We ran WC on CdMg3S3Se [Pmm2] and found that its volume is 24.3 A^3/atom. We ran GGA-PBEsol on Zn4S3Te [Cm] and found that its G_H is 29.99 GPa, its polycrystalline Young's modulus (Hill) is 78.42 GPa, its Poisson's ratio (Hill) is 0.307, its longitudinal sound velocity v_l (polycrystalline) is 4.769 km/s, its isotropic aggregate V_S is 2.515 km/s and its θ_D from elastic constants is 302.3 K. We ran AM05 on ZrPd [P4/nmm] and found that its density of states within about 0.2 eV of the Fermi energy is 0.877 states/eV per atom. We ran r2SCAN meta-GGA on Ag4Cu [I4/mmm] and found that its calculated density is 10.20 g cm⁻³, its average nearest-neighbour interatomic distance is 2.757 Å, its a-axis length is 2.861 Å, its lattice constant c is 19.70 Å and its average nearest-neighbor distance at the 12-coordinate Ag site is 2.861 Å. When Hg4Mg2SeTe5 [Cm] is calculated with r2SCAN meta-GGA, the calculated density is 6.438 g cm⁻³, the average nearest-neighbour interatomic distance is 2.767 Å, the a-axis length is 15.11 Å, the unit-cell parameter b is 4.583 Å, the lattice constant c is 12.88 Å and the ∠(a, c) of the conventional cell is 115.0 deg. When Rb2Cu2TeSe [Amm2] is calculated with r2SCAN meta-GGA, the lowest q = 0 optical phonon frequency ν_opt (minus sign if imaginary) is 18.54 cm⁻¹, the ε_∞ (isotropic average) is 4.302 and the mean long-wavelength refractive index is 2.074. When VRu2 [Immm] is calculated with rev-vdW-DF2, the density of states within about 0.2 eV of the Fermi energy is 1.382 states/eV per atom and the mean Fermi velocity ⟨v_F⟩ is 3.303 10⁵ m/s. We ran r2SCAN meta-GGA on ZnAlPTe [R3m] and found that its volume is 24.1 A^3/atom. When Hg5SeTe4 [R3m] is calculated with r2SCAN meta-GGA, the calculated density is 7.710 g cm⁻³, the average nearest-neighbour interatomic distance is 2.794 Å, the a-axis length is 4.598 Å, the lattice constant c is 56.20 Å and the average nearest-neighbor distance at the 4-coordinate Hg site is 2.815 Å. We ran DFT-LDA on pyrite-type lead(IV) oxide and found that its lowest q = 0 optical phonon frequency ν_opt (minus sign if imaginary) is 38.86 cm⁻¹. We ran r2SCAN meta-GGA on TaZnGe2 [P4/mmm] and found that its density of states within about 0.2 eV of the Fermi energy is 0.420 states/eV per atom, its mean Fermi velocity ⟨v_F⟩ is 8.191 10⁵ m/s, its Drude plasma energy ħω_p averaged over directions is 7.650 eV, its basal-plane Drude plasma energy ħω_p is 7.963 eV, its c-axis Drude plasma frequency is 6.982 eV and its direction-averaged ρλ is 8.218 10⁻¹⁶ Ω m². We ran optB86b-vdW on CaPt2GaGe [I4mm] and found that its volume is 18.6 A^3/atom. We ran optB88-vdW on Sr2GeSiN4 [I-4] and found that its CBM effective mass is 0.34 m_0. When Na2LiTaO4 [Cm] is calculated with HSE06 hybrid DFT, the calculated electronic band gap is 4.36 eV. We ran r2SCAN meta-GGA on L12 ZrPt3 [Pm-3m] (+0.75% biaxial strain in the (001) plane) (remark: without LO-TO splitting) and found that its highest phonon wavenumber at q = 0 (without LO–TO splitting) is 169 cm⁻¹. When TiTaGaC [P-3m1] (+3% biaxial strain in the (0001) plane) is calculated with HISS, the volume is 14.2 A^3/atom. As measured, unstrained CdGeAs2 (I-42d) has a highest zone-centre phonon of 273.7 cm⁻¹ (room-temperature micro-Raman). We ran MACE-MPA-0+D3(BJ) (machine-learned potential) on chalcopyrite CdGeAs2 [I-42d] (+3% uniaxial strain along [110], other dimensions held) (remark: without LO-TO splitting) and found that its highest phonon wavenumber at q = 0 (without LO–TO splitting) is 238 cm⁻¹. We ran GGA-PBEsol on Na2PtS2 [Immm] and found that its volume is 19.7 A^3/atom. We ran GGA-PBEsol on SrAlF6 [Fm-3m] (remark: without LO-TO splitting) and found that its highest phonon wavenumber at q = 0 (without LO–TO splitting) is 576 cm⁻¹. When Ag3Si [Cmmm] is calculated with GGA-PBEsol, the incompressibility is 117 GPa. We ran GGA-PBEsol on KNaPb2Br6 [R3] (+2.4% uniaxial strain along [1-100]) (remark: without LO-TO splitting) and found that its highest phonon wavenumber at q = 0 (without LO–TO splitting) is 145 cm⁻¹. When LaHf3 [P-6m2] is calculated with GGA-PBEsol, the volume is 23.9 A^3/atom. We ran sX-LDA on Ir3In [Pm-3m] and found that its calculated electronic band gap is 0.00 eV. We ran rSCAN on LaNiZnGe2 [I-4m2] (on the lattice of LaPdZnGe2) and found that its density of states within about 0.2 eV of the Fermi energy is 0.303 states/eV per atom.